chalcopyrite silver aluminum sulfide, on the r2SCAN structure | evGW0 | theoretical direct gap E_g^dir: 3.64 eV [observed: band gap = 3.13 eV (single crystal, room-temperature gap)]
face-centered cubic silver | RPBE | elastic modulus C33: 91.6 GPa | elastic modulus C44: 35.2 GPa | elastic modulus C66: 35.2 GPa [observed: C44 = 46.1 GPa (A1, single crystal, 298 K, adiabatic)]
GdRh (space group Pm-3m) | r2SCANh | ΔE_f: -0.85 eV atom⁻¹ [observed: formation enthalpy = -144.8 kJ/mol (powder, direct synthesis calorimetry)]
Cs2HgCl4 (cesium tetrachloromercurate) (space group Pnma, #62) | vdW-DF2 | a-axis lattice constant: 10.170 Å | cell parameter along the b axis: 7.688 Å | c lattice constant: 13.640 Å [observed: a = 9.814, b = 7.602, c = 13.42 Å (295 K, diffraction, on the paper's own axes)]